Calculated properties

Within DFT-PBEsol, the (100) surface of LaTeF (P4/nmm) (4.3 Å film) is found to have an ionization potential (IP) of 5.45 eV.
Within r2SCAN+SOC, Zr substituting for Ta in TaWMo (I4mm) (1 in 9) is found to have a near-Fermi-level density of states (DOS, window half-width ≈ 0.4 eV) of 0.448 states/eV per atom.
As measured, SnO2 (Pbcn) has a band gap of 3.79 eV (film, (100) face, optical transmittance). Within DFT-PBE, the (100) α-PbO2-type tin dioxide surface (Pbcn, #60) (7.2 Å thick) is found to have a calculated bandgap of 1.24 eV.
the (11-20) hexagonal ZrTiN2 surface (P-6m2, #187) (4.6 Å thick) was studied in DFT-PBEsol, where its near-Fermi-level density of states (DOS, window half-width ≈ 0.2 eV) equals 0.646 states/eV per atom.
In experiments on WSi2 (I4/mmm), the work function is 4.7 eV (300 K). the (0001) hexagonal tungsten disilicide surface (P6222, #180) (6.6 Å thick) was studied in DFT (LDA), where its electron work function equals 4.47 eV.
monoclinic Zr3NbMoWN6 (Cm, #8) was studied in LAK (remark: doubtful: it includes the strain energy of another functional's geometry), where its energy of mixing ΔE_mix (reference states: Zr3NbMo2N6 and Zr3NbW2N6, both in space group Cm) equals 13.25 meV atom⁻¹.
Within WC, Pb4SSe2Te (Cm) is found to have a hole effective mass (harmonic mean over directions) of 0.190 m_0.
Within DFT-PBEsol, Mg2CdO3 (P-3m1) is found to have a calculated bandgap of 1.84 eV.
Si substituting for Ge in Mg2SnGeO6 (R3) (1 in 4) was studied in HSE06@PBE, where its calculated width of the largest electronic gap close to E_F equals 4.984 eV and its calculated occupied-unoccupied gap equals 4.984 eV.
A neutral vacancy on the Li sublattice in beta-LiPb (supercell size: 32 atoms, chemical potential limit: Pb-rich) was studied in PBE+D3(BJ) (remark: doubtful: it includes the strain energy of another functional's geometry), where its E_f equals 0.42 eV.
Within DFT-HSE06, monoclinic TiVO4 (Pc, #7) is found to have a highest spin magnetic moment among all atomic sites of 0.774 Bohr magnetons.
Within LAK, the (110) c-boron arsenide surface (6.8 Å thick) (remark: doubtful: it includes the strain energy of another functional's geometry) is found to have an E_surf of 1.59 J/m².
Within HSE06@PBE, the (11-20) trigonal MgZnSe2 surface (P3m1, #156) (10.2 Å thick) is found to have an ionization potential (IP) of 6.61 eV.
Within DFT (LDA), the (100) monoclinic RuNiSi4 surface (C2/m, #12) (6.3 Å thick) is found to have an electron work function of 5.13 eV.
A neutral In antisite on the Au site in cubic LiAuCuIn (F-43m, #216) (32-atom simulation cell, with respect to the elemental phases) was studied in PBE+D4 (remark: doubtful: it includes the strain energy of another functional's geometry), where its E_f equals 0.63 eV.
the (11-20) trigonal C2Si surface (P3m1, #156) (5.9 Å thick) was studied in HSE03, where its calculated bandgap equals 0.80 eV.
Within DFT-PBE, Nb substituting for Mo (site 1 of 2) in trigonal MoSiC2 (P3m1, #156) (substituted fraction x = 1/8) (remark: doubtful: it includes the strain energy of another functional's geometry) is found to have a ΔE_sub of -0.60 eV.
Te substituting for Sb in Ir2SbAsS2 (P21) (1 in 4) was studied in DFT-PBEsol (remark: doubtful), where its average nearest-neighbor distance at the 4-coordinate dopant site equals 2.541 angstrom.
W substituting for Nb (site 2 of 2) in Ta2NbVN4 (P3m1) (25% W) was studied in DFT-PBEsol, where its near-Fermi-level density of states (DOS, window half-width ≈ 0.4 eV) equals 0.306 states/eV per atom.
A neutral vacancy on the C sublattice (next to 6 Ta) in trigonal Ta2NbC3 (P-3m1, #164) (24 atoms/cell) was studied in DFT-PBE, where its mean outward relaxation of the nearest neighbours around the defect equals 0.029 angstrom and its max. displacement of host atoms equals 0.036 angstrom.
Within DFT (LDA), ZnGa2S4 (R-3m) is found to have a hole effective mass (harmonic mean over directions) of 0.804 m_0.
A neutral vacancy on the Mo sublattice in tetragonal MoWO6 (P4mm, #99) (32 atoms/cell) was studied in DFT-PBE (remark: doubtful: the moment doesn't fit the electron count, so bands are partly filled on this k-mesh), where its cell spin magnetic moment equals 0.939 Bohr magnetons and its highest spin magnetic moment among all atomic sites equals 0.144 Bohr magnetons.
Within DFT-PBEsol, a neutral Si vacancy in ZrSiO4 (I41/amd) (36-atom cell) is found to have a cell spin magnetic moment of 4 Bohr magnetons and a highest spin magnetic moment among all atomic sites of 0.709 Bohr magnetons.
Within DFT-PBEsol, a 2D sheet of SnSi3H (F substituted for the outermost H atoms) is found to have an electron affinity of 6.00 eV.
the (100) orthorhombic HfZrSi2 surface (Pmn21, #31) (3.8 Å thick) was studied in DFT-PBEsol, where its calculated bandgap equals 0.00 eV.
As measured, TiCu (P4/nmm) has a formation enthalpy of -0.0995 eV/atom (powder, high-temperature calorimetry). Within DFT-PBE, γ-TiCu (P4/nmm, #129) is found to have a formation enthalpy of -0.14 eV atom⁻¹.
Within DFT-r2SCAN, the (110) Heusler Ru2TiSn surface (Fm-3m, #225) (6.6 Å thick) is found to have a mean NN distance of 2.617 angstrom, a film thickness measured between the outermost atomic centers of 4.945 angstrom and a closest atom–atom distance of 2.582 angstrom.
Within PBE+D3, the (110) surface of 3C-SiC (F-43m) (6.2 Å film, hydrogen-capped) (remark: doubtful: it includes the strain energy of another functional's geometry) is found to have a surface formation energy with respect to the bulk and H2 molecules of 0.066 J/m².
Within optB86b-vdW, the (010) orthorhombic Cd3S2Se surface (Imm2, #44) (6.3 Å thick) is found to have an ionization potential (IP) of 5.79 eV.
the (100) tetragonal PtPdSi surface (I-4m2, #119) (4.1 Å thick) was studied in PW91, where its near-Fermi-level density of states (DOS, window half-width ≈ 0.2 eV) equals 0.423 states/eV per atom.
Neutral interstitial Li in monoclinic Mg5ZnO6 (Cm, #8) (36 atoms/cell) was studied in DFT-PBEsol, where its calculated width of the largest electronic gap close to E_F equals 2.570 eV and its calculated occupied-unoccupied gap equals 0.000 eV.
Within DFT-PBE, the (110) surface of LiPd2Sb (Fm-3m) (9.0 Å film) is found to have an E_surf of 0.69 J/m².